DFT results

ordered Sc0.4In0.2Al0.4N (Immm), +3% uniaxial strain along [100]
functional: DFT (PBEsol)
calculated minimum direct energy gap: 1.739 eV

Pd2Ni5 intermetallic (Immm)
functional: DFT (PBE)
net magnetic moment μ: 0.59 μ_B/atom

WNbC2 (R-3m)
functional: revPBE
remark: doubtful: it includes the strain energy of another functional's geometry
E_f: -0.21 eV atom⁻¹

ordered ScIn0.5Al0.5O3 (R3), +1% biaxial strain in the (0001) plane
functional: DFT (PBE)
mean atomic volume: 11.5 Å³ per atom

indium antimonide InSb
functional: MACE-MPA-0+D3(BJ) (machine-learned potential)
polycrystalline shear modulus in the Voigt-Reuss-Hill approximation: 16.92 GPa
VRH-averaged elastic modulus E: 45.09 GPa
C11: 56.50 GPa
C12: 39.05 GPa
C44: 26.31 GPa
ν_H: 0.333
experiment: shear modulus 24.2 GPa (zincblende, isotropic polycrystal average), Young's modulus 61.9 GPa (zincblende, isotropic polycrystal average), C11 69.18 GPa (single crystal, 0 K, ultrasonic pulses), C12 36.7 GPa (single crystal, 298 K, adiabatic), C44 31.32 GPa (zincblende, extrapolated to 0 K from 4.2 K, at 10 MHz, ultrasound), Poisson's ratio 0.298 (isotropic average of measured elastic constants)

cubic perovskite YAlO3
functional: GW (G0W0 from PBE)
calculated band gap: 4.58 eV

ordered Nb0.25Ta0.75 (P4/mmm)
functional: DFT (PBE)
near-Fermi-level density of states (DOS, window half-width ≈ 0.2 eV): 1.355 states/eV per atom
mean magnitude of the group velocity on the Fermi surface: 5.238 10⁵ m/s

MgPbZn4S6 (R3m), on the lattice of MgCdZn4S6
functional: DFT-LDA
mean NN distance: 2.312 Å
mean Pb-site bond distance (CN = 4): 2.719 Å

rock-salt BaTe (Fm-3m), +1.2% uniaxial strain along [001]
functional: PBEsol0
calculated band gap: 2.74 eV

chalcopyrite MgSiP2 (I-42d), -1.6% uniaxial strain along [001]
functional: DFT (PBEsol)
mean atomic volume: 20.6 Å³ per atom
experiment: unstrained MgSiP2 (I-42d): volume 20.65 Å³/atom (diffraction)

manganese bismuth gallium oxide Mn2BiGaO5 (P63/mmc)
functional: r2SCAN meta-GGA
net magnetic moment μ: 0.00 μ_B/atom

SbVN2Cl2, two-dimensional (2D) nanosheet, +0.8% biaxial strain in its plane
functional: DFT (PBEsol)
mean NN distance: 2.234 Å
thickness between the outermost atoms: 6.141 Å
distance from chlorine to the closest atom in its first coordination shell: 2.597 Å
first-shell Cl bond distance (max.): 2.840 Å

Te (P3121)
functional: DFT-LDA
C44: 49.14 GPa
ν_H: 0.240
longitudinal sound velocity v_l (polycrystalline): 3.336 km/s
speed of sound (shear waves, polycrystal): 1.952 km/s
elastic-constant Debye temperature T_D: 202.7 K
experiment: C44 31.3 GPa (single crystal, 295 K, sound velocity), Poisson's ratio 0.33 (hexagonal), longitudinal speed of sound 2610 m/s (hexagonal, 293 K), transverse speed of sound 1.41 km/s (polycrystal, 98% dense, ultrasonic pulse-echo), Debye temperature 153 K (trigonal)

lanthanum scandium aluminum selenide La2ScAlSe6 (P4/mmm)
functional: mBJ
calculated minimum direct energy gap: 0.763 eV

HfGe2SiO8 (Pmm2)
functional: PBE+D3(BJ)
calculated band gap: 2.49 eV

Na2LiClBr2 (P3m1), -2% biaxial strain in the (0001) plane
functional: DFT (PBE)
lattice parameter a: 3.975 Å
c-axis lattice parameter: 10.17 Å
mass density: 2.961 g/cm^3
mean NN distance: 2.812 Å
distance from chlorine to the closest atom in its first coordination shell: 2.708 Å
first-shell Cl bond distance (max.): 2.830 Å

KGeSbBr2 (P-6m2), at 1.5 GPa
functional: DFT (PBE)
mean atomic volume: 35.2 Å³ per atom

ordered PbS0.2Se0.8 (Immm), +2.4% uniaxial strain along [001]
functional: r2SCAN meta-GGA
first-shell S bond distance (max.): 3.067 Å
average transverse strain: -0.740 %

6H-SiC (P63mc), started as P63mc
functional: GFN1-xTB (tight binding)
calculated minimum direct energy gap: 2.961 eV
experiment: SiC (cubic, F-43m): smallest direct gap 6.0 eV (300 K)

RuAg intermetallic (P-6m2)
functional: SCAN
mean atomic volume: 15.3 Å³ per atom

lutetium fluoride LuF3 (P-3c1), +3.6% uniaxial strain along [0001]
functional: DFT (PBEsol)
mean atomic volume: 10.7 Å³ per atom

ordered Sn0.25Ge0.25Si0.5O2 (P3), +1.6% biaxial strain in the (0001) plane
functional: DFT (PBE)
conduction-band effective mass: 0.66 m₀

Heusler TiCo2Sn (Fm-3m), at 1.5 GPa
functional: MACE-MPA-0 (machine-learned potential)
mean atomic volume: 13.8 Å³ per atom
experiment: TiCo2Sn (Fm-3m) at ambient pressure: volume 13.91 Å³/atom (diffraction)

Zn6SSe2Te3 (P3m1)
functional: PET-OMat-S (machine-learned potential)
polycrystalline shear modulus in the Voigt-Reuss-Hill approximation: 23.71 GPa
VRH-averaged elastic modulus E: 61.19 GPa
C11: 85.38 GPa
C12: 32.57 GPa
C13: 26.79 GPa
C33: 95.22 GPa